DFT results

At the rev-vdW-DF2 level, Cr2 Hg1 Se4 (Fd-3m) shows a V/N of 22.6 Å³/atom.

At the revTPSS level, defect chalcopyrite HgIn2Te4 shows a V/N of 35.6 Å³/atom. Experimentally, HgIn2Te4 (I-4) has a volume of 33.81 Å³/atom (diffraction).

According to optB88-vdW, Al1 C3 Nb4 (P6_3/mmc) has a V/N of 13.1 Å³/atom.

According to PBE0, chalcopyrite AgInS2 (I-42d) has a V/N of 24.8 Å³/atom. In the lab, it shows a volume of 24.16 Å³/atom (diffraction).